Calculated properties

rhombohedral Sb₂O₂Te [No. 160] by rev-vdW-DF2 → volume 20.1 Å³/atom
orthorhombic Sn₂CO₆ [No. 21] by DFT-PBEsol → volume 16.4 Å³/atom
monoclinic CaZrO₃ [No. 8] by DFT-PBE → volume 13.4 Å³/atom; vs experimental value: CaZrO3 (Pm-3m): volume 12.99 Å³/atom (diffraction)
elpasolite K₂LiScF₆, 6 GPa by DFT-PBE → volume 12.8 Å³/atom